Calculated properties

| Crystal | Space group | System | lab value | Method | Remark | Result |
|---|---|---|---|---|---|---|
| AlInHgTe₄ | I4̄, no. 82 | - | - | HSE06 | - | calculated energy gap 1.78 eV |
| parakeldyshite (ZrNa₂Si₂O₇) | P1̄, no. 2 | neutral O monovacancy (V_{O}), O-rich growth conditions | - | r2SCAN | - | defect formation energy 5.89 eV |
| Cu₁₆PbB₁₅Se₃₂ | I4̄, no. 82 | - | - | r2SCAN | the magnetic order is undecided | largest atomic magnetic moment 0.08 μ_B; spontaneous magnetization 0.01 T; absolute spin polarisation at the Fermi level 5 % |
| Cr₃V₁₃ | Amm2, no. 38 | - | - | r2SCAN | - | mass density 6.61 g/cm^3; cohesive energy Ec 4.42 eV atom⁻¹; DOS at EF 1.39 per eV per atom |
| Zn3V2O8 | Cmce | neutral O vacancy | - | r2SCAN with the RPA's correction | - | RPA-corrected E_f(V_O) 4.79 eV |
| Ti3VC2Sb2 | P3m1 | - | - | r2SCAN | - | mass density 6.59 g/cm^3; energy above the lowest-energy combination of other phases 33 meV per atom; cohesive energy Ec 5.54 eV atom⁻¹; DOS at EF 0.43 per eV per atom |
| chalcopyrite BeGeAs₂ | - | pair: Be Ge | - | PET-MAD, in a cluster expansion on structures that the potential relaxed and DFT didn't | - | disordering temperature from a cluster expansion fitted to a machine-learning potential 1310 K; temperature for complete loss of chemical long-range order from an MLIP cluster expansion (CE) 1330 K; antisite fraction at 1000 K from an MLIP-based cluster expansion 0.2 %; ordering energy from an MLIP-based cluster expansion 77 meV per atom |
| InK₃P₂ | Ibam, no. 72 | - | - | HSE06 | - | calculated energy gap 1.54 eV |
| Mo₄VSi₃(100) surface | I4/mcm, no. 140 | - | - | r2SCAN | - | WF 4.00 eV |
| ordered Ta₀.₆Nb₀.₄ | I4/mmm, no. 139 | - | - | optB86b-vdW | - | mean atomic volume 17.8 Å3/atom |
| BeZnSi₂N₄ | Pc, no. 7 | - | - | the study of doping limits (r2SCAN+rVV10, against HSE06's band edges) | - | p-type Fermi level limit above Ev 1.72 eV; EC − EF at the n-type doping limit 1.858 eV |
| Bi₄CdLa₂ | P4̄m2, no. 115 | - | - | r2SCAN+rVV10 | - | lowest antisite pair formation energy 1.31 eV |
| Al₃YN₄ | Cm, no. 8 | Y-site vanadium | - | r2SCAN, against HSE06's band edges | - | donor transition level below the conduction band minimum 1.01 eV; deepest defect level measured from the nearest band edge 1.69 eV |
| TaBaSe₃(112̄0) surface | P6₃/mmc, no. 194 | - | - | r2SCAN+rVV10 | - | E_surf 0.43 J m-2 |
| Ga₂SiTe | I4̄2d, no. 122 | H in an interstitial position (Hᵢ) | - | r2SCAN+rVV10 | - | relaxation volume of one H interstitial 9.1 Å³; change in the cell's net magnetic moment due to a single hydrogen interstitial 0.00 μ_B |
| half-Heusler BiNiZr | - | - | - | r2SCAN+rVV10 | - | net magnetic moment μ 0.00 Bohr magnetons per atom |
| ZnMg₈N₆(101̄0) surface | P6₃/mcm, no. 193 | - | - | r2SCAN | - | E_surf 1.51 J m-2 |
| defect chalcopyrite zinc aluminum selenide | - | - | - | r2SCAN | - | ion-clamped dielectric constant (r²SCAN) 5.71 |
| double perovskite IrCaSr₂O₆ | - | - | ordered moment = 1.33 μB (for Ir, by neutron diffraction) | r2SCAN | - | largest atomic magnetic moment 1.18 μ_B; spontaneous magnetization 0.00 T; ferromagnetic stabilization energy relative to the lowest competing magnetic order -42 meV per magnetic atom |
| Sc7SbS5 | Cmcm | - | - | r2SCAN | - | modulus of rigidity 50 GPa; Young's modulus E 128 GPa |
| Sn₃BaO₄ | P2₁/c, no. 14 | - | - | r2SCAN+rVV10 | - | heat of formation -1.79 eV atom⁻¹ |
| α-Zn₂BaAs₂ | - | - | Zn2BaAs2 (tetragonal ThCr2Si2-type (beta), I4/mmm): band gap = 0.23 eV (ceramic, four-probe dc conductivity) | HSE06 | - | calculated energy gap 0.76 eV |
| LiMgGa2 | F-43m | - | - | r2SCAN+rVV10 | - | net magnetic moment μ 0.00 Bohr magnetons per atom |
| Ba2Zr5O9 | P4/mmm | - | - | r2SCAN | - | modulus of rigidity 79 GPa; Young's modulus E 204 GPa |